Computed values

Al3PAsSb [P3m1]; PBEsol; volume: 24.0 Å^3/atom
Cs2LiSbI6 [Fm-3m], at 3 GPa; PBEsol (remark: without LO-TO splitting); highest phonon wavenumber at q = 0 (without LO–TO splitting): 288 1/cm
Ag2Ni3Sn2 [C2/m]; PBEsol; volume: 16.7 Å^3/atom
SiC3O8 [C2]; LDA; hole effective mass (harmonic mean over directions): 1.748 m0
Ce3ZrO8 [C2/c]; PBE (remark: doubtful: it includes the strain energy of another functional's geometry); total energy with respect to the P4/mmm structure: -11.92 meV atom⁻¹
In3Al3P4As2 [Cm]; PBE+D3(BJ); theoretical bandgap energy: 1.43 eV
Ag5FCl4 [I4/mmm], +3% (100) biaxial strain; GFN1-xTB (tight binding); theoretical Eg (direct): 1.823 eV
V3MnO4F4 [Ama2]; PBE+U; total magnetic moment per atom: 0.83 μB/atom
delta-WN [P-6m2], -0.8% biaxial strain in the (0001) plane; PBE; density of states N(E) averaged over approximately EF ± 0.2 eV: 0.522 states/eV per atom; Fermi velocity averaged over the Fermi surface: 7.046 10⁵ m/s; elastic strain energy: 3.032 meV atom⁻¹; mean in-plane stress σ∥ (positive = tensile): -5.786 GPa
HfGeO4 [P-4m2], at 3 GPa; PBE; volume: 10.7 Å^3/atom [expt.: HfGeO4 (I41/a) at ambient pressure: volume = 10.34 Å³/atom (diffraction)]
ordered In0.5Ga0.5As0.5Sb0.5 [Pmm2], under uniaxial strain of -2.4% in the [100] direction; PET-OMAD-S (machine-learned potential); elastic strain energy: 3.112 meV atom⁻¹; tension-positive uniaxial stress: -1.446 GPa
Ta2NS [Amm2]; PBEsol; cell length a: 5.936 Å; length of lattice vector b: 9.160 Å; cell length c: 6.074 Å; D_calc: 12.31 g/cm3; average distance from each atom to its closest neighbor: 2.160 Å; minimum distance from N to its nearest neighbors: 1.978 Å
ordered Ti2Ge0.5Si0.5 [P-6m2]; PET-OMat-S (machine-learned potential); shear modulus (VRH average): 74.17 GPa; VRH Young's modulus: 187.8 GPa; elastic stiffness coefficient c11: 230.8 GPa; elastic stiffness coefficient c12: 116.9 GPa; elastic stiffness coefficient c13: 53.49 GPa; elastic stiffness coefficient c33: 293.4 GPa
Fe6CuNi [P4/mmm]; EAM (force field); elastic stiffness coefficient c44: 106.4 GPa
ordered CsAuI1.5Cl1.5 [Fmm2]; PBE; cell length a: 11.47 Å; length of lattice vector b: 12.30 Å; cell length c: 11.33 Å; D_calc: 4.763 g/cm3; average distance from each atom to its closest neighbor: 2.797 Å; minimum distance from Au to its nearest neighbors: 2.334 Å
Pb3ZrSn2O9 [Pmm2]; r2SCAN; formation enthalpy: -1.95 eV atom⁻¹